First-principles data

Within LDA (VWN), an atomically thin sheet of manganese bromide (MnBr2) (biaxial in-plane strain ε = +1.5%) is found to have a net magnetization of 1.67 μB per atom.
ScTi2V [Pmm2, orthorhombic] (fixed ScHf2V cell) was studied in PBEsol, where its net magnetization equals 0.28 μB per atom.
Mn3Ni3Sn2 [Amm2] (-1.2% biaxial strain in the (001) plane) was studied in vdW-DF-C09, where its net magnetization equals 0.83 μB per atom. In experiments on unstrained Ni1.5Mn1.5Sn (alloy, Fm-3m), the saturation moment per atom is 1 μB (3 K, SQUID M(H) extrapolated from 7 T to zero field).
Within PBE, Mg2Co3O5 [I-4m2] (at 12 GPa) is found to have a net magnetization of 0.90 μB per atom.